Calculated properties

* Co3V in P63/mmc: PBEsol volume 10.4 Å³ per atom [measured: Co3V (P6/mmm): volume = 11.21 Å³/atom (diffraction)]
* zircon-type yttrium arsenate in I41/amd: vdW-DF-cx lattice constant a 7.058 Å, lattice constant c 6.298 Å [measured: a = 7.039, c = 6.272 Å (chernovite, single crystal)]
* double perovskite cesium sodium iron chloride: BEEF-vdW spin moment of Fe 3.90 μB [measured: ordered moment = 3.4 μB (for Fe, 1.5 K, neutron powder diffraction)]
* rubidium graphite (RbC8) in Fddd: HSE06 Debye temperature 758 K [measured: Debye temperature = 361.9 K (calorimetric, low-temperature calorimetry)]
* colquiriite lithium calcium hexafluoroaluminate: PBEsol isotropic shear modulus 36.9 GPa, isotropic Young's modulus 94.3 GPa, isotropic Poisson's ratio 0.277, elastic constant C11 117 GPa, elastic constant C12 43.4 GPa, elastic constant C13 51.7 GPa [measured: Young's modulus = 96 GPa (trigonal, 300 K)]
* tausonite (strontium titanium oxide): PET-OMat (a learned potential that was trained on PBE), at its own relaxed structure and not DFT's formation energy -3.13 eV per atom [measured: formation enthalpy = -397 kcal/mol, or -3.44 eV/atom (perovskite, 298 K)]
* VMgLiO4 in Cmcm: PBEsol formation energy -2.56 eV per atom
* hcp Tm in P63/mmc: r2SCANh (remark: 4f moments left out) spin moment of Tm 0.39 μB [measured: ordered moment = 7 μB (hexagonal, for Tm, neutron diffraction)]
* potassium metasilicate (K2SiO3) in P21/c: BEEF-vdW lattice constant a 6.371 Å, lattice constant b 13.088 Å, lattice constant c 16.020 Å, cell angle β 107.49 degrees
* Ag5SbS4 in Cmc21, on the r2SCAN structure: LC-ωPBE calculated least direct gap 6.20 eV [measured: band gap = 1.62 eV (stephanite, powder, diffuse reflectance spectroscopy)]
* Al2Fe3Si4 in Cmcm: PBE net magnetic moment 0.00 μB per atom
* Ti2Na2As2O in I4/mmm: PBE0 lattice constant a 4.058 Å, lattice constant c 15.261 Å [measured: a = 4.07, c = 15.288 Å]